Calculated properties

- hexagonal Cr1 N3 W2 [P-6m2, hexagonal], 4 GPa: DFT-LDA unit-cell parameter a 2.793 Å, lattice parameter c 8.185 Å, density 13.86 g/cm³, average nearest-neighbour interatomic distance 2.096 Å, average nearest-neighbor distance at the 6-coordinate W site 2.140 Å
- Y6ScInN8 [C2/m], +2.4% uniaxial strain along [001]: DFT-LDA unit-cell parameter a 21.80 Å, b-axis length 3.349 Å, lattice parameter c 5.983 Å, density 6.154 g/cm³, average nearest-neighbour interatomic distance 2.351 Å, shortest N–neighbor distance in the first coordination shell 2.285 Å
- rhombohedral Cl1 Cs2 P1 Rb2 [R-3m, rhombohedral]: DFT (PBE) unit-cell parameter a 5.970 Å, lattice parameter c 28.22 Å, density 2.877 g/cm³, average nearest-neighbour interatomic distance 3.470 Å
- antiperovskite La3PbC: DFT (PBE) unit-cell parameter a 5.242 Å, density 7.331 g/cm³, average nearest-neighbour interatomic distance 2.838 Å
- monoclinic Mo2 Nb1 S8 W1 [Cm, monoclinic], 6 GPa: PBE+D3(BJ) unit-cell parameter a 23.40 Å, b-axis length 3.140 Å, lattice parameter c 5.443 Å, density 6.192 g/cm³, average nearest-neighbour interatomic distance 2.390 Å, shortest Mo–neighbor distance in the first coordination shell 2.386 Å
- In2Ga2SeTe3 [Fmm2], -1.5% biaxial strain in the (001) plane: DFT-LDA unit-cell parameter a 6.397 Å, b-axis length 11.19 Å, lattice parameter c 11.61 Å, density 6.642 g/cm³, average nearest-neighbour interatomic distance 2.694 Å, shortest Ga–neighbor distance in the first coordination shell 2.430 Å
- monoclinic Ge2 Na1 Ni1 O6 [C2/c, monoclinic]: PBE+U unit-cell parameter a 10.33 Å, b-axis length 8.959 Å, lattice parameter c 5.508 Å, angle β between the conventional lattice vectors a and c 109.0 °
- PtPdAuIn [Pmm2], -1% biaxial strain in the (001) plane: DFT (PBE) unit-cell parameter a 3.002 Å, b-axis length 3.790 Å, lattice parameter c 6.007 Å, density 14.90 g/cm³, average nearest-neighbour interatomic distance 2.836 Å, shortest Pd–neighbor distance in the first coordination shell 2.835 Å
- orthorhombic Co1 Mn1 Pd2 [Pmmm, orthorhombic], ε_[001] = +1%, uniaxial: DFT (PBE) unit-cell parameter a 2.771 Å, b-axis length 3.708 Å, lattice parameter c 5.517 Å, density 9.571 g/cm³, average nearest-neighbour interatomic distance 2.686 Å, shortest Mn–neighbor distance in the first coordination shell 2.712 Å
- orthorhombic O5 Sb1 Ta1 [Cmcm, orthorhombic], 3 GPa: DFT (PBE) unit-cell parameter a 7.444 Å, b-axis length 9.093 Å, lattice parameter c 7.458 Å, density 5.035 g/cm³, average nearest-neighbour interatomic distance 1.892 Å, shortest Sb–neighbor distance in the first coordination shell 1.869 Å
- trigonal Mn6 O1 [P-31m, trigonal], ε_[0001] = +0.5%, uniaxial: DFT (PBEsol) unit-cell parameter a 4.489 Å, lattice parameter c 3.943 Å, density 8.342 g/cm³, average nearest-neighbour interatomic distance 1.922 Å, shortest O–neighbor distance in the first coordination shell 1.922 Å, maximum first-shell O–neighbour separation r_max 1.922 Å
- monoclinic Hf3 N7 Zr4 [C2/m, monoclinic]: DFT (r2SCAN) unit-cell parameter a 14.05 Å, b-axis length 3.217 Å, lattice parameter c 7.909 Å, density 10.02 g/cm³, average nearest-neighbour interatomic distance 2.248 Å, angle β between the conventional lattice vectors a and c 112.2 °
- rhombohedral Li3 Sn1 Zn1 [R3m, rhombohedral]: DFT (PBE) unit-cell parameter a 4.559 Å, lattice parameter c 14.20 Å, density 3.993 g/cm³, average nearest-neighbour interatomic distance 2.758 Å, shortest Zn–neighbor distance in the first coordination shell 2.737 Å, maximum first-shell Zn–neighbour separation r_max 3.301 Å
- 3R-MoSe2 [R3m], -1% biaxial strain in the (0001) plane: PBE+D3(BJ) unit-cell parameter a 3.251 Å, lattice parameter c 19.10 Å, density 7.235 g/cm³, average nearest-neighbour interatomic distance 2.522 Å, shortest Mo–neighbor distance in the first coordination shell 2.521 Å, maximum first-shell Mo–neighbour separation r_max 2.523 Å [expt.: unstrained MoSe2 (3-layer polytype, R3m): a = 3.292, c = 19.392 Å (powder); unstrained MoSe2 (hexagonal, P63/mmc): density = 6.9 g/cm³ (298 K)]
- pyrophanite (MnTiO3): DFT (PBEsol) unit-cell parameter a 5.089 Å, lattice parameter c 14.14 Å, density 4.739 g/cm³, average nearest-neighbour interatomic distance 1.925 Å, shortest Mn–neighbor distance in the first coordination shell 2.065 Å, maximum first-shell Mn–neighbour separation r_max 2.213 Å [expt.: a = 5.155, c = 14.18 Å (pyrophanite, ilmenite type, 298 K, X-ray diffraction), density = 4.54 g/cm³ (pyrophanite, specific gravity of mineral)]
- LiCu2F5 [Cmcm], -1.2% uniaxial strain along [001]: DFT (PBEsol) unit-cell parameter a 3.847 Å, b-axis length 10.30 Å, lattice parameter c 9.606 Å, density 3.994 g/cm³, average nearest-neighbour interatomic distance 1.910 Å, shortest F–neighbor distance in the first coordination shell 1.876 Å